Computed values

crystal	space group	system	functional	remark	result	observed
hexagonal FePt$_3$	P6$_3$/mmc, No. 194	-	HSE06	doubtful: it includes the strain energy of another functional's geometry	formation energy per atom -0.4 eV per atom	FePt3 (Pm-3m): formation enthalpy = -0.214 eV per atom (give or take 0.024)
tetragonal ScTi$_2$PtN	I4/mcm, No. 140	(100) surface, 5.7 Å thick	HISS	-	near-Fermi-level density of states (DOS, window half-width ≈ 0.2 eV) 0.335 states/eV per atom	-
hexagonal Mg$_2$Cu$_3$P	P6$_3$/mmc, No. 194	substitutional As impurity at the P site, site fraction 1/6	r2SCAN+SOC	-	near-Fermi-level density of states (DOS, window half-width ≈ 0.4 eV) 0.207 states/eV per atom	-
trigonal MgHgBeS$_3$	P3m1, No. 156	(11-20) surface, 5.8 Å thick	HSE06@PBE	-	calculated direct gap E$_g$,dir 3.095 eV	-
tetragonal NaAlPo$_2$	I4/mcm, No. 140	(101) surface, 10.7 Å thick	mBEEF	doubtful: it includes the strain energy of another functional's geometry	γ$_{surf}$ 0.4 J m⁻²	-
spinel nickel germanate	-	substitutional Ta impurity at the Ni site, site fraction 1/8	r2SCAN+rVV10	-	calculated largest gap near E$_F$ 0.917 eV; calculated energy gap between occupied and unoccupied states 0.000 eV	-
Ti3Pd	Pm-3n	V substituting for Ti, 1 in 24	PET-OMat-S (machine-learned potential)	-	substitution energy E$_{sub}$ 0.3 eV	-
ScPd5Zn4	P4/mmm	(110) surface, 9.0 Å film	HISS	-	calculated E$_g$ 0.0 eV	-